Simulation summary

## argutite (GeO2)
r2SCAN results
V/N: 9.3 Å³/atom
observed: volume = 9.23 Å³/atom (diffraction)